Computed values

Experiment gives BP (F-43m) a highest zone-centre phonon of 794 cm⁻¹ (zinc blende, 300 K, Raman scattering). According to PBE, cubic BP (remark: without LO-TO splitting) has a highest optical phonon frequency at Γ of 800 cm⁻¹.
According to PBE, Ti3AlC2 (P63/mmc) has a cell volume per atom of 12.8 A^3/atom.
According to PBEsol, monoclinic CdSn$_{2}$O$_{3}$ (C2/m) (uniaxially strained by -1.2% along [010]) has a conduction-band effective mass of 0.41 m0.
At the PBEsol level, In2GaAlN4 (Cm) (+2.4% biaxial strain in the (001) plane) shows a largest N–ligand distance in the first coordination shell of 2.200 angstrom and a strain perpendicular to the (001) plane of -2.130 %.
According to PBE, rhombohedral Sc$_{3}$Al$_{2}$GaN$_{6}$ (R3) has a lowest ω$_{opt}$(Γ) (< 0 if imaginary) of 131.4 cm⁻¹, a relative permittivity ε$_{r}$ (electronic contribution, averaged over directions) of 6.093, a static refractive index n(0) averaged over directions of 2.469 and a birefringence (n$_{e}$ − n$_{o}$) of -0.015.
According to MS2, a sheet of InSbTe3 (+3.2% biaxial strain in its plane) (remark: doubtful) has an electron affinity χ of 4.99 eV.
At the HSE06@PBE level, monoclinic ordered In$_{0.25}$Ga$_{0.5}$Al$_{0.25}$As (Cm) shows a computed smallest direct gap of 1.108 eV.
At the PBEsol level, YGaN2 (P3m1) (+1.2% biaxial strain in the (0001) plane) (remark: doubtful) shows a relative permittivity ε$_{r}$ (electronic contribution, averaged over directions) of 7.502.
According to PBEsol, Co4NiGe10 (I4/mmm) has an E$_{form}$ of -0.22 eV/atom.
In experiments on unstrained MgSb2O6 (P42/mnm), the optical gap is 4.05 eV (the middle of three measurements from 3.86 to 4.3 eV, at an unstated temperature). According to PBE0@PBE, tetragonal MgSb$_{2}$O$_{6}$ (P4$_{2}$/mnm) ((001) plane strained biaxially by +3%) has a computed smallest direct gap of 3.188 eV.
According to MACE-MPA-0+D3(BJ) (machine-learned potential), rhombohedral ScAlO$_{3}$ (R32) (+1.5% equibiaxial strain in (11$\bar{2}$0), other strain components zero) has a strain energy per atom of 6.149 meV atom⁻¹ and an average in-plane stress (σ$_{xx}$ + σ$_{yy}$)/2 (tensile > 0) of 6.288 GPa.
At the PBE level, trigonal MoW$_{2}$ (P$\bar{3}$m1) (with the lattice vectors of TiW$_{2}$) shows an average DOS within approximately ±0.2 eV of the Fermi level of 0.489 states/eV per atom and an average v$_{F}$ of 8.050 10⁵ m/s.
At the PBE level, tetragonal Pb$_{3}$CGe$_{2}$ (I$\bar{4}$m2) shows an E$_{form}$ of 0.75 eV/atom.
According to PBE, rock-salt ZrN (Fm-3m) has an average DOS within approximately ±0.2 eV of the Fermi level of 0.328 states/eV per atom and an average v$_{F}$ of 10.30 10⁵ m/s.
According to GFN1-xTB (tight binding), 1T-NbSe$_{2}$ (P$\bar{3}$m1) has a C13 of 62.28 GPa, a C33 of 183.6 GPa, a C44 of 40.19 GPa and a VRH Poisson's ratio of 0.321.
At the MACE-MPA-0 (machine-learned potential) level, hexagonal Nb$_{4}$Sb$_{2}$O (P$\bar{6}$m2) (remark: doubtful: it relaxed to a cell whose proportions differ from the given one's by over 8%) shows an E$_{form}$ of -0.31 eV/atom.
When unstrained PdCoO2 (R-3m) is measured, the band gap is 0 eV (a metal, no gap). According to PBE, delafossite PdCoO$_{2}$ (R$\bar{3}$m) (uniaxially strained by +2.4% along [11$\bar{2}$0]) has a computed bandgap of 0.00 eV.
According to MACE-MPA-0 (machine-learned potential), trigonal GaAl$_{2}$B$_{3}$Sb$_{6}$ (P3m1) (remark: without LO-TO splitting) has a highest optical phonon frequency at Γ of 472 cm⁻¹.
At the r2SCAN level, HfZr3O8 (P-4m2) (+2.4% uniaxial strain along [110]) shows a conduction-band effective mass of 0.86 m0.
When CsCdBr3 (P63/mmc) is measured, the optical gap is 4.1 eV (experimental value quoted from earlier work). At the LDA level, CsCdBr3 (P63/mmc) shows a computed smallest direct gap of 2.665 eV.
At the PBE level, tetragonal Mg$_{3}$SSe$_{2}$ (I$\bar{4}$m2) shows a conduction-band effective mass of 0.21 m0.
Measurements on Ga (Cmce) find a = 4.523, b = 7.661, c = 4.524 Å (diffraction, on the paper's own axes). According to PBEsol, α-Ga ((100) plane strained biaxially by -0.5%) has a cell length b of 7.594 angstrom and a lattice constant c of 4.454 angstrom.
According to PBE, hexagonal In$_{2}$GaAs$_{3}$ (P6$_{3}$mc) ((0001) plane strained biaxially by -0.5%) has a cell volume per atom of 27.5 A^3/atom.
At the PBEsol level, tetragonal Ni$_{3}$Pd$_{3}$Sb$_{2}$ (I$\bar{4}$m2) shows an E$_{form}$ of -0.25 eV/atom.